Calculated properties

Experiment gives unstrained YVO4 (I41/amd) a volume of 13.28 Å³/atom (diffraction). We ran LDA on scheelite-type YVO4 in I41/a (-2% uniaxial strain along [001]) and found that its mean atomic volume is 11.2 Å3/atom.

We ran r²SCAN on hexagonal ordered Si0.5Sn0.5 in P-6m2 and found that its mean atomic volume is 27.1 Å3/atom.

We ran HISS on orthorhombic In3Nb5 in Cmmm and found that its mean atomic volume is 18.9 Å3/atom.

We ran r2SCAN+D3(BJ) on monoclinic Cd2SrRb2S4 in C2/m (ε_biax = -1% in the (001) plane) and found that its mean atomic volume is 27.8 Å3/atom.

When D022 InPd3 (ε_biax = +1% in the (110) plane) is calculated with r2SCAN+SOC, the mean atomic volume is 16.1 Å3/atom.

We ran GGA-PBEsol on trigonal Ba3P2O2Se6 in P-3m1 (ε_biax = -0.75% in the (0001) plane) and found that its mean atomic volume is 26.4 Å3/atom.

When tetragonal CuRu4Nb3 in I4/mmm (ε_biax = -2.4% in the (001) plane) is calculated with HSE, the mean atomic volume is 14.5 Å3/atom.

We ran OFR2 on Ta4Nb in R-3m and found that its mean atomic volume is 17.8 Å3/atom.